Computed values

## SrRu2Ga3 (P6/mmm, no. 191)
hybrid DFT (HSE06) results
DOS within ~0.2 eV of EF: 0.359 states/eV per atom

## alpha-tin, +1.6% [001] uniaxial strain
GFN1-xTB (tight binding) results
strain energy per atom: 0.991 meV atom⁻¹
applied uniaxial stress (σ > 0 for tension): 0.570 GPa

## PtNi4 (I4/m)
DFT (r2SCAN) results
magnetic moment: 0.7 μB/atom

## HfZrV10 (C2/m, no. 12), under biaxial strain of +1.6% in the (001) plane, other dimensions fixed
TM results
DOS within ~0.4 eV of EF: 1.669 states/eV per atom

## zirconium diselenide (ZrSe2) (R-3m, no. 166), 4 GPa
GFN1-xTB (tight binding) results
remark: doubtful: it relaxed to a cell whose proportions differ from the given one's by over 8%
atomic volume: 23 Å³/atom

## lutetium oxyselenide (Lu2O2Se) (P-3m1, no. 164), cell parameters taken from Y2O2Se
DFT (PBEsol) results
theoretical smallest valence-to-conduction band gap at the same k-point: 1.862 eV

## Cd2PbS2Se (P1, no. 1)
PBEsol0 results
theoretical band gap Eg: 2.1 eV

## Ga2AlAsSb2 (Imm2, no. 44)
hybrid DFT (HSE06) results
remark: without LO-TO splitting
top zone-centre optical mode: 333 cm⁻¹

## Ir2SnPb3 (Pn-3m, no. 224), applied [001]–[110] shear of +1.5%
r2SCAN+SOC results
strain energy per atom: 0.382 meV atom⁻¹
shear stress component: 0.348 GPa

## ZrTiMo2S8 (Cm, no. 8)
GFN1-xTB (tight binding) results
remark: doubtful: it relaxed to a cell whose proportions differ from the given one's by over 8%
DOS within ~0.4 eV of EF: 0.706 states/eV per atom
GH: 17.14 GPa
VRH-averaged elastic modulus E: 46.04 GPa
ω_max(Γ) of the simulation cell: 355.8 cm⁻¹
excess enthalpy over a mechanical mixture of Pm TiMoS4 and Pm ZrMoS4: -5.472 meV atom⁻¹
Voigt-Reuss-Hill Poisson ratio ν_VRH: 0.343

## MoP (P-6m2)
N12 results
atomic volume: 14 Å³/atom
measured: volume 14.35 Å³/atom (diffraction)

## rock-salt tantalum monocarbide, applied [001]–[110] shear of +2.25%
LDA (VWN) results
DOS within ~0.2 eV of EF: 0.319 states/eV per atom
average electron speed at the Fermi level: 9.272 10⁵ m/s